Calculated properties

DFT-LDA gives the (11$\bar{2}$0) face of lithium niobite (LiNbO$_{2}$) (film thickness 7.3 Å) an ionization energy of 3.4 eV.
r2SCAN meta-GGA gives the (010) face of hydrophilite (calcium chloride) (film thickness 12.8 Å) an ionization energy of 8.1 eV.
Experiment gives the (110) surface of TiO2 (P42/mnm) an ionisation energy of 8.2 eV ((110) face). PW91 gives the (110) surface of rutile TiO2 (P42/mnm) (16.2 Å film) an ionization energy of 7.3 eV.
r2SCAN meta-GGA gives the rock-salt strontium sulphide (001) surface (film thickness 11.8 Å) an ionization energy of 4.7 eV.
LAK predicts that Vac$_{S}^{0}$ in a sheet of SnGeS$_{4}$ (24-atom supercell) (remark: doubtful) has an ionization energy of 6.2 eV.
GGA-PBEsol gives the lanthanum yttrium oxide (11$\bar{2}$0) surface (P$\bar{3}$m1, trigonal) (film thickness 5.7 Å) an ionization energy of 3.9 eV.
GGA-PBEsol predicts that the CdZnS$_{2}$ (11$\bar{2}$0) surface (P3m1, trigonal) (film thickness 7.9 Å) has an ionization energy of 6.1 eV.
When Nb2O5 (phase not stated) is measured, the ionisation energy is 7.79 eV. GGA-PBE predicts that the niobium(V) oxide (010) surface (Pmmn, orthorhombic) (film thickness 6.4 Å) has an ionization energy of 5.8 eV.
r²SCAN+D3(BJ) gives a two-dimensional crystal of WMoS$_{2}$Te$_{2}$ (Cm, monoclinic) (2-layer slab) (remark: doubtful) an ionization energy of 3.3 eV.
revPBE+D3 gives the GaIn$_{2}$PAs$_{2}$ (100) surface (I$\bar{4}$m2, tetragonal) (film thickness 4.2 Å) an ionization energy of 5.1 eV.
GGA-PBEsol gives the Ruddlesden–Popper KLaTiO$_{4}$ (100) surface (film thickness 5.7 Å) an ionization energy of 4.3 eV.
rev-vdW-DF2 gives a sheet of GeSb2Te4 (R3m) (1 layer) (remark: doubtful) an ionization energy of 4.8 eV.
GGA-PBEsol predicts that the Ga$_{4}$AlP$_{5}$ (100) surface (I$\bar{4}$, tetragonal) (film thickness 17.4 Å) has an ionization energy of 4.7 eV.
r2SCAN meta-GGA predicts that the Al$_{2}$PAs (11$\bar{2}$0) surface (R3m, rhombohedral) (film thickness 7.9 Å) has an ionization energy of 5.8 eV.
In experiments on KCl (Fm-3m), the ionisation energy is 8.72 eV (photoelectric threshold). PBE0@PBE predicts that the B1 potassium chloride (001) surface (film thickness 15.6 Å) has an ionization energy of 7.7 eV.
HSE06@PBE gives a two-dimensional crystal of Sn$_{3}$S$_{2}$Se$_{4}$ (C2/m, monoclinic) (1-layer slab) an ionization energy of 6.6 eV.
GGA-PBE gives the CuFeOSe (11$\bar{2}$0) surface (P3m1, trigonal) (film thickness 5.2 Å) (remark: not the ground state) an ionization energy of 5.2 eV.
HSE06@PBE predicts that the (11-20) surface of SnSi3C4 (P3m1) (8.0 Å film) has an ionization energy of 5.5 eV.
GGA-PBE gives the Ga$_{2}$PSb (11$\bar{2}$0) surface (R3m, rhombohedral) (film thickness 4.1 Å) an ionization energy of 5.2 eV.
GGA-PBEsol gives a slab model of the (110) surface of indium(III) phosphide (thickness ~10 Å, As replacing the outermost P atoms) an ionization energy of 4.9 eV.
HSE06 hybrid DFT gives a two-dimensional crystal of Pt$_{3}$SeS$_{5}$ (remark: doubtful) an ionization energy of 7.0 eV.
GGA-PBEsol gives the HZO (001) surface (P2$_{1}$, monoclinic) (film thickness 10.4 Å) an ionization energy of 4.6 eV.
HSE06@PBE predicts that a two-dimensional crystal of boron trioxide (R$\bar{3}$c, rhombohedral) (4-layer slab) has an ionization energy of 8.7 eV.
r²SCAN+D3(BJ) predicts that a two-dimensional crystal of P-gold monobromide (2-layer slab) has an ionization energy of 5.5 eV.